Calculated properties

When Cd4SeTe3 [R3m] (+3% biaxial strain in the (10-10) plane) is calculated with bond-order (force field), the average volume per atom is 33.4 Å³/atom.
We ran MACE-MPA-0 (machine-learned potential) on In3Al2As4Bi [R3m] and found that its shear modulus (VRH average) is 16.48 GPa, its Young's modulus (Voigt–Reuss–Hill average) is 44.40 GPa, its C11 is 72.41 GPa, its C12 is 35.75 GPa, its C13 is 33.18 GPa and its C33 is 87.96 GPa.
We ran LDA on a sheet of CuAlPBr (+0.5% biaxial strain in its plane) and found that its theoretical VBM–CBM gap is 0.00 eV.
We ran PBEsol on ErNi4In intermetallic [#216] and found that its ρ is 10.35 g/cm³, its nearest-neighbor distance averaged over all atoms is 2.578 Å, its cell parameter a is 6.921 Å and its mean distance between the indium site and the 16 closest atoms is 2.900 Å. Experimentally, it has a = 6.996 Å (MgCu4Sn type).
When NiAg intermetallic [#194] is calculated with PBEsol, the ρ is 10.17 g/cm³, the nearest-neighbor distance averaged over all atoms is 2.670 Å, the cell parameter a is 2.689 Å, the c-axis lattice parameter is 8.688 Å and the mean distance between the nickel site and the 12 closest atoms is 2.679 Å.
When HgTe (mercuric telluride) [#154] is calculated with PBE, the min. optical phonon freq. at Γ (imag. as negative) is 16.07 1/cm.
When Fe7Co4Ni3 intermetallic [#123] (-1.5% uniaxial strain along [001]) is calculated with PBEsol, the density of states within about 0.4 eV of the Fermi energy is 1.035 states/eV per atom, the spin polarization around the Fermi energy is -66.10 %, the maximum local spin moment is 2.721 Bohr magnetons and the σ (uniaxial, tension positive) is -1.149 GPa.
We ran MACE-MPA-0 (machine-learned potential) on V13Co3 intermetallic [#123] and found that its B0 is 204 GPa.
When rock-salt CaO [Fm-3m] is calculated with revPBE+D3(BJ), the average volume per atom is 13.6 Å³/atom. In the lab, it shows a volume of 13.92 Å³/atom (298 K, diffraction).
When Gd3Pt6Ga2 [Im-3m] is calculated with PBE+U, the net spin moment is 2.02 Bohr magnetons per atom.
When VN (vanadium mononitride) [#139] is calculated with HSEsol, the net spin moment is 0.00 Bohr magnetons per atom.
We ran GW (G0W0@PBE) on MoSe2 [R3m] (on the lattice of MoS2) and found that its theoretical direct gap Eg,dir is 1.753 eV. In experiments on unstrained MoSe2 (P63/mmc), the smallest direct gap is 1.42 eV (bulk).
We ran PBE+D3(BJ) on ordered Na0.5Li0.5BO2 [#82] (-3.6% uniaxial strain along [110]) and found that its strain-induced change in total energy is 6.098 meV atom⁻¹ and its σ (uniaxial, tension positive) is -6.773 GPa.
We ran PBE on ordered W0.5Mo0.5O2 [#65] and found that its average volume per atom is 11.2 Å³/atom.
When C54-titanium disilicide is calculated with PBE, the cell parameter a is 4.806 Å, the b is 8.268 Å, the c-axis lattice parameter is 8.557 Å, the ρ is 4.065 g/cm³, the nearest-neighbor distance averaged over all atoms is 2.541 Å and the smallest first-neighbour distance of silicon is 2.533 Å. When TiSi2 (Fddd) is measured, a = 4.8, b = 8.27, c = 8.55 Å (quoted from Rosenkranz and Frommeyer, on the paper's own axes) and the density is 4.07 g/cm³.
We ran PBE on Ga2InBi3 intermetallic [#164] (remark: doubtful: the k-mesh, or the interpolation on it, may be too coarse) and found that its density of states within about 0.2 eV of the Fermi energy is 0.539 states/eV per atom.
We ran GLLB-SC on TiGeSiO6 [#3] (-3% uniaxial strain along [010], other dimensions held) (remark: doubtful) and found that its effective mass of electrons is 4.29 m_e.
When SnSi3O8 [P1] is calculated with PBE0@PBE, the theoretical direct gap Eg,dir is 6.530 eV.
When ZrSiO4 (zirconium orthosilicate) [#164] is calculated with PBEsol, the average volume per atom is 22.5 Å³/atom. In the lab, ZrSiO4 (I41/amd) shows a volume of 10.94 Å³/atom (diffraction).
When copper indium aluminum oxide (Cu3In2AlO6) [#12] is calculated with LDA, the formation energy is -1.67 eV per atom.
When akimotoite (magnesium metasilicate) [#148] is calculated with LDA, the C33 is 372.7 GPa, the C44 is 111.0 GPa, the Poisson's ratio from the Hill-averaged bulk and shear moduli is 0.243, the polycrystalline longitudinal sound velocity is 10.05 km s⁻¹, the aggregate shear-wave velocity VS is 5.860 km s⁻¹ and the Debye temperature derived from elastic moduli is 945.8 K. As measured, MgSiO3 (R-3) has a C33 of 368 GPa (single crystal, Brillouin spectroscopy at room conditions), a C44 of 106 GPa (ilmenite, single crystal), a Poisson's ratio of 0.24 (akimotoite), a longitudinal speed of sound of 10.1 km/s (akimotoite), a transverse speed of sound of 5.89 km/s (akimotoite) and a Debye temperature of 943 K (from elastic constants, from the density and sound velocities measured by Weidner and Ito).
We ran rev-vdW-DF2 on ordered W0.5Mo0.5STe [#187] and found that its min. optical phonon freq. at Γ (imag. as negative) is 19.12 1/cm.
When rhombohedral arsenic is calculated with PW91, the average volume per atom is 23.0 Å³/atom. Experimentally, it has a volume of 21.53 Å³/atom (diffraction).
We ran LDA on Cs2CdSe2O6 [#166] (-1.5% biaxial strain in the (10-10) plane) and found that its theoretical VBM–CBM gap is 3.88 eV.